PET-OMAD-S (machine-learned potential) run on Ta2SiC (P4/mmm) finished: elastic constant C44 = 46.37 GPa, Poisson's ratio (Hill average) = 0.320, longitudinal speed of sound in a polycrystal = 5.302 km/s, transverse speed of sound in a polycrystal = 2.727 km/s, elastic Debye temperature = 379.1 K
GGA-PBE run on ordered Ta0.75Nb0.25As0.75P0.25 (C2) finished: lattice constant a = 4.862 Å, lattice constant b = 11.65 Å, lattice constant c = 4.859 Å, density = 10.75 g/cm³, mean distance to the nearest neighbour = 2.586 Å, β of the conventional cell = 90.08 °
HSE run on chromium(II) iodide (P21), uniaxial strain ε = -3% along [100] finished: largest spin moment on one atom = 3.796 μB; vs experiment: unstrained CrI2 (Cmc21): ordered moment 2.95 μB (for Cr, 8 K, time-of-flight neutron powder diffraction)
GGA-PBE run on ordered GaTe0.5Se0.5, atomically thin sheet, in-plane strain: +1%, biaxial (remark: without LO-TO splitting) finished: top optical phonon = 280 cm-1
GGA-PBEsol run on RbAgBr2 (P-3m1) finished: lattice constant a = 4.296 Å, lattice constant c = 7.463 Å, density = 4.917 g/cm³, mean distance to the nearest neighbour = 3.002 Å
rev-vdW-DF2 run on FeZnTe2 (P-4m2), uniaxial strain ε = +3.6% along [110] finished: mean transverse strain = -1.181 %
GGA-PBE run on molybdenum (Im-3m) finished: density of states within about 0.2 eV of the Fermi level = 0.631 states/eV per atom, mean Fermi velocity = 7.844 10⁵ m/s, shear modulus (Hill average) = 117.3 GPa, Young's modulus (Hill average) = 306.0 GPa, elastic constant C11 = 459.7 GPa, elastic constant C12 = 160.1 GPa; vs experiment: shear modulus 125.6 GPa (bcc, polycrystal, 293 K), Young's modulus 325 GPa (293 K), C11 465 GPa (bcc, single crystal), C12 176 GPa (single crystal, 293 K, ultrasonic)
GGA-PBEsol run on ordered Ge1.5Si1.5N4 (Cc), +2% (001) biaxial strain finished: mean electron mass = 0.36 m_e
vdW-DF-cx run on indium antimonide (P4/nmm) (remark: doubtful) finished: density of states within about 0.2 eV of the Fermi level = 0.333 states/eV per atom, mean Fermi velocity = 6.282 10⁵ m/s
GGA-PBEsol run on ordered Hf0.2Zr0.8O2 (I4/mmm) finished: lowest optical phonon at the zone centre (negative if imaginary) = 74.45 cm⁻¹
Buckingham (force field) run on titanium dioxide (Pnma), +2% (010) biaxial strain (remark: doubtful: it relaxed to a cell whose proportions differ from the given one's by over 8%) finished: energy relative to the unstrained cell = 8.532 meV/atom, mean in-plane stress, positive in tension = 4.049 GPa
r²SCAN run on Cu2ScAlO4 (C2/m), uniaxial strain ε = +0.5% along [010] finished: energy relative to the unstrained cell = 0.140 meV/atom, uniaxial stress, positive in tension = 1.044 GPa